First-principles data

## Mo₅Ta₂ in R3̄m, +2% biaxial strain in the (10-10) plane
DFT-PBEsol results
computed band-gap energy: 0.00 eV

## Ir₂Sc₂Zn in Immm
DFT-PBEsol results
DOS within ~0.2 eV of EF: 0.532 states/eV per atom

## HfSTe in F4̄3m
SevenNet-0 (machine-learned potential) results
longitudinal acoustic velocity (polycrystalline average): 2.636 km s⁻¹
vt (polycrystal): 1.367 km s⁻¹
Debye temperature (elastic): 149.1 K

## SnC₂O₄ (stannous oxalate) in C2/c, -0.5% biaxial strain in the (001) plane
r²SCAN+rVV10 results
lattice parameter a: 10.20 Å
b lattice parameter: 5.365 Å
c lattice constant: 8.088 Å
mass density: 3.748 g/cm^3
mean nearest-neighbour (NN) spacing: 1.398 Å
shortest bond length from Sn to its first coordination sphere: 2.245 Å
observed: SnC2O4 (C2/c): a = 10.35, b = 5.49, c = 8.21 Å (powder X-ray diffraction, on the paper's own axes)